Calculated properties

[DFT-r2SCAN] La6As2PSb3 (C2/m): mass per unit volume = 5.943 g/cc, mean distance to the closest neighbouring atom = 3.132 Å, length of lattice vector a = 7.767 Å, b-axis lattice constant = 13.45 Å, lattice parameter c = 7.819 Å, interaxial angle β in the conventional cell = 109.3 deg
[M08-SO] PbSe2 (I4/mcm): calculated minimum direct energy gap = 2.559 eV
[DFT-HSE06] YSi2 (C2/m): cell volume per atom = 21.7 Å^3/atom [observed: YSi2 (P6/mmm): volume 17.53 Å³/atom (diffraction)]
[DFT-r2SCAN] ordered InP0.75Sb0.25 (R3m): cell volume per atom = 28.0 Å^3/atom
[rVV10] ordered MnS0.75Te0.25 (Cm) (remark: not the ground state): net magnetic moment μ = 2.45 μB per atom
[DFT-r2SCAN] CsOsF6 (R-3m): lowest ω_opt(Γ) (< 0 if imaginary) = -39.62 1/cm
[r2SCAN+SOC] TiMo2Si6 (C222): average DOS within approximately ±0.2 eV of the Fermi level = 0.333 states/eV per atom
[DFT-r2SCAN] MgCdZn5Te7 (R3m): lowest ω_opt(Γ) (< 0 if imaginary) = 20.02 1/cm
[DFT-PBEsol] ordered Cs0.8K0.2F (I4): cell volume per atom = 24.9 Å^3/atom
[DFT-r2SCAN] TiSe (P-6m2): bulk modulus = 123 GPa
[DFT-PBEsol] LiCuInAlTe4 (I-4), +3% uniaxial strain along [110]: lowest ω_opt(Γ) (< 0 if imaginary) = 47.20 1/cm
[HSEsol] Co9Al2Ga (Immm) (remark: doubtful: the cell isn't fully relaxed): net magnetic moment μ = 1.33 μB per atom